According to DFT (LDA), a neutral Cl vacancy in CsAgBr2Cl [I4/mmm] (30-atom cell) has a computed widest gap in the density of states around E_F of 1.180 eV and a computed HOMO-LUMO gap of 0.000 eV. According to MS1, the neutral Cd vacancy (site 2 of 3) in MgCd3SeTe3 [Pmm2, no. 25] (pure-element reservoirs, 32-atom supercell) (remark: doubtful: it includes the strain energy of another functional's geometry) has a formation enthalpy of 3.0 eV. At the DFT (LDA) level, Si4C3Ge [Pmm2, no. 25] shows an average DOS within approximately ±0.4 eV of the Fermi level of 0.104 states/eV per atom. According to hybrid DFT (HSE06), CoPtIr2Ge2Si6 [Pm, no. 6] has an average DOS within approximately ±0.4 eV of the Fermi level of 0.224 states/eV per atom and a mixing enthalpy with respect to R3m CoIrGeSi3 and R3m PtIrGeSi3 of 11.25 meV per atom. At the rMS-RPBEl level, neutral antisite Ga on the N sublattice in Ti4CuGaN2 [P-6m2, no. 187] (pure-element reservoirs, 32-atom supercell) (remark: doubtful: it includes the strain energy of another functional's geometry) shows a formation enthalpy of 7.3 eV. At the optPBE-vdW level, Se substituting for P in Zn2PN3 [Cmc21] (1 in 6) (remark: doubtful: it includes the strain energy of another functional's geometry) shows a substitution energy of 5.8 eV. According to GAM, the SrYAuSe3 (010) surface [P21/m, no. 11] (slab thickness = 6.1 Å) has a computed bandgap energy of 1.0 eV. According to HSEsol, the AgCuIn2Se4 (100) surface [I-42m, no. 121] (slab thickness = 5.9 Å) has a computed bandgap energy of 1.2 eV. Measurements on AgCuIn2Se4 (alloy, I-42d) find a band gap of 1.14 eV (film, optical absorption). At the r2SCAN+D3(BJ) level, substitutional Ru on the Ta site (site 1 of 3) in 4Ha-tantalum diselenide (1 in every 16 substituted) (remark: doubtful: the cells may differ in a second way, such as a distortion that only some of them made, so their differences needn't come from the stated change) shows a substitution energy of 0.7 eV. According to hybrid DFT (HSE06), neutral antisite Fe on the Pt sublattice in Fe3PtNi4 [R-3m, no. 166] (32-site supercell) (remark: doubtful: the cells may be in different spin or electronic states, so their differences needn't come from the stated change) has an average DOS within approximately ±0.4 eV of the Fermi level of 0.278 states/eV per atom, a spin polarization around the Fermi energy of -32.64 %, a net spin magnetic moment per cell of 55.16 μB and a maximum local spin moment of 3.326 μB. At the DFT (r2SCAN) level, the Hf5AlPb2 (101) surface [I4/mcm, no. 140] (slab thickness = 4.9 Å) shows a work function of 4.2 eV. At the DFT (r2SCAN) level, Mn substituting for Co (4-fold site) in MgCo6AsP3 [P-6m2] (1 in 18) shows an average DOS within approximately ±0.4 eV of the Fermi level of 0.602 states/eV per atom. According to DFT (PBEsol), BiSeI (bismuth selenoiodide) [Pnma, no. 62] has a formation enthalpy of -0.5 eV/atom. Experimentally, BiSeI (Pnma) has a formation enthalpy of -27.2 kcal/mol (vapour pressure measurement). At the MACE-MPA-0 (machine-learned potential) level, the neutral Se vacancy (site 1 of 3) in TaW3S2Se6 [Pmm2, no. 25] (pure-element reservoirs, 24-atom supercell) (remark: doubtful: it includes the strain energy of another functional's geometry) shows a formation enthalpy of 2.5 eV. At the r2SCAN+rVV10 level, a sheet of CoPS3 [C2/m] (1 layer) shows a cleaving energy of 0.3 J/m^2. According to DFT (r2SCAN), Cr3Si-type Nb3Rh has an average DOS within approximately ±0.4 eV of the Fermi level of 0.821 states/eV per atom, an arithmetic mean of the Voigt and Reuss shear moduli of 94.44 GPa, a Hill-averaged Young's modulus of 247.1 GPa, a C11 of 405.3 GPa, a C12 of 119.5 GPa and a C44 of 71.15 GPa. At the mBEEF level, the TbAg2Si2 (100) surface [I4/mmm, no. 139] (slab thickness = 4.1 Å) shows an average DOS within approximately ±0.2 eV of the Fermi level of 0.969 states/eV per atom, a spin polarization around the Fermi energy of -55.23 % and a maximum local spin moment of 5.682 μB. According to r2SCAN+rVV10, a two-dimensional structure of Ni5AsTe2 [I4/mmm, no. 139] (2L) has a cleaving energy of 0.5 J/m^2. At the MS-PBEl level, the neutral Rh vacancy (site 1 of 2) in IrRh4Al5 [P4/mmm, no. 123] (40-site supercell) shows an average DOS within approximately ±0.4 eV of the Fermi level of 0.262 states/eV per atom. At the PET-OMat-S (machine-learned potential) level, Pb2SSe [I41/amd, no. 141] shows a formation enthalpy of -0.6 eV/atom. At the DFT (r2SCAN) level, Hf2Cu3Ga [Fmmm, no. 69] shows an average DOS within approximately ±0.4 eV of the Fermi level of 0.641 states/eV per atom. According to DFT (LDA), the (110) surface of Sc2NiGa [P4/mmm] (9.1 Å film) has a work function of 3.9 eV. At the MGGAC level, MgAl2Te4 [Ama2, no. 40] shows a harmonic mean of the directional hole effective masses of 0.751 m0. At the N12-SX level, the Cu2SnS2Se (110) surface [Cmc21, no. 36] (slab thickness = 17.3 Å) shows an electron affinity χ of 4.6 eV. At the SevenNet-0 (machine-learned potential) level, SrRh2SiAs [I4mm, no. 107] shows a B_0 of 96 GPa. At the r2SCAN+rVV10 level, substitutional Cd on the Fe site in LiFeSn2O6 [C2/c, no. 15] (1 in every 4 substituted) (remark: not the ground state) shows a net spin magnetic moment per cell of 14 μB and a maximum local spin moment of 3.945 μB. According to WC, the Ca6Mg2N (111) surface [Fm-3m, no. 225] (slab thickness = 11.8 Å) has an average DOS within approximately ±0.2 eV of the Fermi level of 0.929 states/eV per atom. According to DFT (r2SCAN), substitutional Rh on the Sc site in rock-salt scandium monoselenide [Fm-3m, no. 225] (1 in every 16 substituted) has a lattice parameter a of 5.495 Å, a mean dopant–neighbour distance over the 6 closest atoms of 2.545 Å and a change in cell volume per atom of 1.398 %. At the DFT (r2SCAN) level, neutral interstitial H in Mg5Zn [P4/mmm, no. 123] (supercell of 54 atoms, under zinc-rich conditions) shows a formation enthalpy of 0.1 eV. According to HISS, the (010) surface of CoCuInBi [Pmc21] (11.0 Å film) has an average DOS within approximately ±0.2 eV of the Fermi level of 0.312 states/eV per atom. At the DFT (r2SCAN) level, substitutional Sn on the Ti site (next to 3 C) in Ti5Al2C2N [R-3m, no. 166] (1 in every 20 substituted) shows a lattice parameter a of 3.043 Å, a c of 48.54 Å, a mean dopant–neighbour distance over the 3 closest atoms of 2.288 Å and a change in cell volume per atom of 0.858 %. According to v2-sregTM, CoPt2Cu [I4/mmm] has an average DOS within approximately ±0.2 eV of the Fermi level of 0.805 states/eV per atom, a mean magnitude of the group velocity on the Fermi surface of 3.898 10⁵ m/s, a spin polarization around the Fermi energy of -41.92 % and a maximum local spin moment of 1.996 μB.